Computed values

We ran PET-OMAD-S (machine-learned potential) on monoclinic PbCd3Te4 (#8) and found that its formation energy is -0.29 eV per atom.
We ran PBEsol on tetragonal Sc4AuGa3 (#123) and found that its density of states within about 0.2 eV of the Fermi level is 0.714 states/eV per atom, its shear modulus (Hill average) is 32.58 GPa, its Young's modulus (Hill average) is 87.42 GPa, its elastic constant C11 is 155.3 GPa, its elastic constant C12 is 29.83 GPa and its elastic constant C13 is 88.13 GPa.
When BaSnSeO6 (P312) is calculated with SevenNet-0+D3(BJ) (machine-learned potential), the bulk modulus is 91 GPa.
We ran PBEsol on CuGaSTe (I212121) and found that its shear modulus (Hill average) is 29.82 GPa, its Young's modulus (Hill average) is 78.10 GPa, its Poisson's ratio (Hill average) is 0.309, its longitudinal speed of sound in a polycrystal is 4.449 km/s and its transverse speed of sound in a polycrystal is 2.337 km/s.
When monoclinic Pd3Sn4 (#12) is calculated with PBEsol, the elastic Debye temperature is 246.1 K.
When monoclinic CsVS2 (#15) (-3% uniaxial strain along [010]) is calculated with PBEsol, the longest distance from S to its first shell of neighbours is 2.223 Å and the mean transverse strain is 0.767 %.
When orthorhombic VAg2 (#63) is calculated with HSE06 (remark: not the ground state; doubtful: the cell isn't fully relaxed; without LO-TO splitting), the highest zone-center phonon frequency is 199 cm⁻¹.
We ran r²SCAN on triclinic SnPbAuCl7 (#1) and found that its formation energy is -0.96 eV per atom.
When rhombohedral La6MoSe12 (#148) is calculated with PBEsol, the elastic constant C44 is 19.70 GPa, the Poisson's ratio (Hill average) is 0.320, the longitudinal speed of sound in a polycrystal is 3.562 km/s, the transverse speed of sound in a polycrystal is 1.832 km/s and the elastic Debye temperature is 200.1 K.
We ran PBEsol+DMFT on ilmenite-type ZnTiO3 and found that its largest lasting moment of a d shell in the paramagnet is 0.037 μB and its largest instantaneous moment of a d shell is 1.173 μB.
We ran PBEsol on Ca2AuO2Br (R-3m) and found that its elastic constant C33 is 112.2 GPa, its elastic constant C44 is 16.87 GPa, its Poisson's ratio (Hill average) is 0.338, its longitudinal speed of sound in a polycrystal is 4.094 km/s, its transverse speed of sound in a polycrystal is 2.024 km/s and its elastic Debye temperature is 251.5 K.
We ran r2SCAN+rVV10 on Sn2GeS2Se4 (P3m1) and found that its calculated smallest direct gap is 0.655 eV.
We ran MACE-MPA-0 (machine-learned potential) on cubic TaNbMoNi (#216) and found that its formation energy is -0.08 eV per atom.
When trigonal KNaZn2Sb2 (#164) is calculated with BLYP (remark: doubtful: it includes the strain energy of another functional's geometry), the formation energy is -0.45 eV per atom.
When ZnCdAlGa3O8 (P-1) is calculated with r2SCAN+D3(BJ), the mean electron effective mass is 0.26 electron masses.
We ran r²SCAN on monoclinic CaO2 (#15) (+1% uniaxial strain along [010]) and found that its calculated band gap is 3.71 eV.
We ran LDA on monoclinic CuIrS2 (#11) and found that its volume is 17.5 Å³ per atom.
We ran r²SCAN on orthorhombic TiNbRu3Ga (#38) (+3% uniaxial strain along [001], other dimensions held) and found that its mean distance to the nearest neighbour is 2.657 Å, its shortest distance from Nb to its first shell of neighbours is 2.662 Å and its longest distance from Nb to its first shell of neighbours is 3.195 Å.
We ran r²SCAN on Sr2BeAs2 (Cmc21) and found that its density of states within about 0.4 eV of the Fermi level is 0.057 states/eV per atom.
When hexagonal TiNbSiC (#187) is calculated with r²SCAN, the density of states within about 0.2 eV of the Fermi level is 0.524 states/eV per atom.
When tetragonal ordered Ta0.5Nb2.5Co (#139) is calculated with HSE06, the density of states within about 0.2 eV of the Fermi level is 0.771 states/eV per atom.
We ran r²SCAN on cubic ZnTiF6 (#225) (-3% biaxial strain in the (001) plane) (remark: without LO-TO splitting) and found that its highest zone-center phonon frequency is 743 cm⁻¹.
When full-Heusler Co2MnGa (+1.6% uniaxial strain along [110], other dimensions held) is calculated with HSE06 (remark: doubtful), the energy relative to the unstrained cell is 2.300 meV/atom and the uniaxial stress, positive in tension is 3.545 GPa.
We ran rVV10 on hexagonal BN (#187) (-3% uniaxial strain along [1-100]) and found that its calculated band gap is 4.30 eV. In experiments on unstrained BN (P-6m2), the optical gap is 6.04 eV (deep-UV cryogenic micro-photoluminescence of the exciton).
When trigonal Ca2Cu3 (#164) is calculated with WC, the density of states within about 0.2 eV of the Fermi level is 0.539 states/eV per atom.
We ran HLE17 on LiCa2NTe (P4/mmm) and found that its hole mass (harmonic mean over directions) is 0.516 m_e.
We ran PET-MAD-S 1.6 (machine-learned potential) on orthorhombic CdHg4STe4 (#44) and found that its bulk modulus is 41 GPa.
When tetragonal Zr3V3C5N (#123) (on the lattice of Ti3V3C5N) is calculated with HSE12, the calculated band gap is 0.00 eV.
When orthorhombic HfTiPd2W2 (#44) (+2.25% uniaxial strain along [010]) is calculated with HSE12s, the density of states within about 0.2 eV of the Fermi level is 0.633 states/eV per atom, the energy relative to the unstrained cell is 7.144 meV/atom and the uniaxial stress, positive in tension is 5.569 GPa.
When orthorhombic AgPd2Pt5 (#38) is calculated with PBEsol, the density of states within about 0.4 eV of the Fermi level is 1.365 states/eV per atom, the shear modulus (Hill average) is 62.58 GPa, the Young's modulus (Hill average) is 172.7 GPa, the highest zone-centre vibration of the computed cell is 220.3 cm⁻¹, the energy of mixing from Ag3Pt5 and Pd3Pt5 in the Amm2 structure is -6.710 meV/atom and the Poisson's ratio (Hill average) is 0.380.
When orthorhombic Ta2ZnAl (#38) (+1% biaxial strain in the (001) plane) is calculated with HSE06, the calculated band gap is 0.00 eV.
We ran HSE06 on trigonal Ba2CaSrNb2O9 (#164) and found that its volume is 15.2 Å³ per atom.